Computed values

| crystal | space group | case | method | remark | result | lab value |
|---|---|---|---|---|---|---|
| MnCoZn2 | I4/mmm | pressurized to 6 GPa | PBEsol | - | DOS near E_F (about ±0.2 eV) 0.564 states/eV per atom; ⟨v_F⟩ 4.235 10⁵ m/s; near-E_F spin polarization -37.31 %; largest single-site spin moment (m_max) 3.120 Bohr magnetons; orbital magnetic moment of the most magnetic element 0.015 Bohr magnetons | - |
| RuNi3Cu4 | Cmm2 | shear strain of +3.38% between the [010] and [100] directions | r2SCAN | - | DOS near E_F (about ±0.2 eV) 0.922 states/eV per atom; near-E_F spin polarization -49.11 %; largest single-site spin moment (m_max) 1.038 Bohr magnetons | - |
| Pd3Sn4 | R-3m | - | WC | - | DOS near E_F (about ±0.2 eV) 0.370 states/eV per atom | - |
| NbRuCoGa | F-43m | lattice fixed to that of NbRuCoAl | r2SCAN | - | DOS near E_F (about ±0.2 eV) 0.384 states/eV per atom; ⟨v_F⟩ 3.435 10⁵ m/s; near-E_F spin polarization 96.78 %; isotropic shear modulus μ (Hill approximation) 77.95 GPa; Young's modulus E in the Hill approximation 208.9 GPa; elastic stiffness c11 277.7 GPa | - |
| TiCo4Ge3 | I4/mmm | +1.2% biaxial strain in the (001) plane | PBEsol | - | DOS near E_F (about ±0.2 eV) 0.866 states/eV per atom; near-E_F spin polarization -43.79 %; largest single-site spin moment (m_max) 0.702 Bohr magnetons; E(ε) − E(0) 2.137 meV atom⁻¹; average in-plane stress (tensile positive) 2.509 GPa | - |
| ZrTi2PtSi4 | Pm | +1.6% (001) biaxial strain, out-of-plane dimension fixed | r2SCAN | - | DOS near E_F (about ±0.2 eV) 0.489 states/eV per atom; E(ε) − E(0) 7.822 meV atom⁻¹; average in-plane stress (tensile positive) 4.834 GPa | - |
| InSbSeTe2 | C2 | - | r2SCAN | - | DOS near E_F (about ±0.2 eV) 0.088 states/eV per atom | - |
| h-TiAl2 | - | +0.75% (100) biaxial strain | PBEsol | - | DOS near E_F (about ±0.2 eV) 0.441 states/eV per atom; E(ε) − E(0) 1.237 meV atom⁻¹; average in-plane stress (tensile positive) 1.670 GPa | - |
| Ag2Au6GeSb | C2 | - | PBEsol | - | DOS near E_F (about ±0.2 eV) 0.256 states/eV per atom | - |
| B2 IrAl | Pm-3m | -0.75% (111) biaxial strain | HSE06 | - | DOS near E_F (about ±0.2 eV) 0.147 states/eV per atom; E(ε) − E(0) 2.403 meV atom⁻¹; average in-plane stress (tensile positive) -3.852 GPa | - |
| MnFe3PtCo | Pmm2 | - | TM | doubtful | DOS near E_F (about ±0.2 eV) 0.832 states/eV per atom; near-E_F spin polarization -11.75 %; largest single-site spin moment (m_max) 2.609 Bohr magnetons | - |
| HfTiVS6 | P3m1 | lattice fixed to that of HfTiVSe6 | TM | - | DOS near E_F (about ±0.2 eV) 0.348 states/eV per atom; near-E_F spin polarization 85.53 %; largest single-site spin moment (m_max) 1.220 Bohr magnetons | - |
| TaZr2S2Se4 | P3m1 | lattice fixed to that of TaMo2S2Se4 | r2SCAN+rVV10 | - | DOS near E_F (about ±0.2 eV) 0.424 states/eV per atom | - |
| Ti4NiAu3 | P4/mmm | - | WC | - | DOS near E_F (about ±0.2 eV) 1.311 states/eV per atom | - |
| B2 NiTi | Pm-3m | pressurized to 16 GPa | PBEsol | - | DOS near E_F (about ±0.2 eV) 1.282 states/eV per atom; ⟨v_F⟩ 3.699 10⁵ m/s | - |
| NbGe | Immm | -0.75% uniaxial strain parallel to [100] | PBEsol | - | DOS near E_F (about ±0.2 eV) 0.329 states/eV per atom; ⟨v_F⟩ 3.101 10⁵ m/s; E(ε) − E(0) 0.465 meV atom⁻¹; tension-positive uniaxial stress -0.837 GPa | - |
| Heusler VCo2Sn | - | - | LDA | - | DOS near E_F (about ±0.2 eV) 1.541 states/eV per atom; ⟨v_F⟩ 1.450 10⁵ m/s; near-E_F spin polarization -0.16 %; largest single-site spin moment (m_max) 0.766 Bohr magnetons | - |
| germanium selenide | P6_3/mmc | pressurized to 1 GPa | vdW-DF-cx | - | DOS near E_F (about ±0.2 eV) 0.130 states/eV per atom | - |
| Cr4BC | I422 | - | LDA (VWN) | - | DOS near E_F (about ±0.2 eV) 0.865 states/eV per atom | - |
| Ti3NbN | Pm-3m | - | PBEsol | - | DOS near E_F (about ±0.2 eV) 0.577 states/eV per atom; isotropic shear modulus μ (Hill approximation) 85.71 GPa; Young's modulus E in the Hill approximation 222.7 GPa; elastic stiffness c11 272.2 GPa; elastic stiffness c12 140.7 GPa; elastic stiffness c44 102.3 GPa | - |
| La4Ag2PbGa | R-3m | +1.2% uniaxial strain parallel to [11-20] | r2SCAN | - | DOS near E_F (about ±0.2 eV) 0.984 states/eV per atom; E(ε) − E(0) 0.489 meV atom⁻¹; tension-positive uniaxial stress 0.477 GPa | - |
| CaCu2As2 | P4/nmm | - | WC+SOC | - | DOS near E_F (about ±0.2 eV) 0.290 states/eV per atom | - |
| Mn7Cr | I4/mmm | - | r2SCAN | doubtful | DOS near E_F (about ±0.2 eV) 0.418 states/eV per atom; near-E_F spin polarization 97.47 %; isotropic shear modulus μ (Hill approximation) 98.57 GPa; Young's modulus E in the Hill approximation 232.9 GPa; elastic stiffness c11 263.5 GPa; elastic stiffness c12 30.41 GPa | - |
| Mn2AlIn | P4/mmm | - | WC | - | DOS near E_F (about ±0.2 eV) 0.627 states/eV per atom; ⟨v_F⟩ 4.203 10⁵ m/s; near-E_F spin polarization -37.86 %; largest single-site spin moment (m_max) 2.814 Bohr magnetons | - |
| Pt3S3TeSe2 | Cm | -0.8% biaxial strain in the (001) plane | HSEsol | - | DOS near E_F (about ±0.2 eV) 0.099 states/eV per atom | - |
| Ba4PtNi | C2/m | on the lattice of Ba4PtPd | HSE06 | - | DOS near E_F (about ±0.2 eV) 0.476 states/eV per atom | - |
| IrPt2PdSi4 | Pm | -2.4% axial strain along [001] at fixed cross-section | LDA | - | DOS near E_F (about ±0.2 eV) 0.228 states/eV per atom | - |
| GeSeTe | - | 2D sheet, biaxial strain ε_∥ = +0.5% | vdW-DF-cx | - | DOS near E_F (about ±0.2 eV) 0.610 states/eV per atom; E(ε) − E(0) 0.599 meV atom⁻¹; mean in-plane stress (σ_xx + σ_yy)/2 (negative in compression) 0.475 N/m | - |
| AlB2-type CrB2 | P6/mmm | +2% biaxial strain in the (0001) plane | WC | - | DOS near E_F (about ±0.2 eV) 0.860 states/eV per atom; ⟨v_F⟩ 2.681 10⁵ m/s; near-E_F spin polarization 60.71 %; largest single-site spin moment (m_max) 0.728 Bohr magnetons | unstrained CrB2 (hexagonal C32 (AlB2-type), P6/mmm): ordered moment 0.5 μB (single crystal, for Cr, neutron scattering) |
| AlTa4W5 | P4/mmm | - | PBEsol | - | DOS near E_F (about ±0.2 eV) 0.726 states/eV per atom | - |
| HfRuSi | P-62m | - | r2SCAN | - | DOS near E_F (about ±0.2 eV) 0.391 states/eV per atom | - |
| Nb2VW3 | P4/mmm | - | rev-vdW-DF2 | - | DOS near E_F (about ±0.2 eV) 0.695 states/eV per atom | - |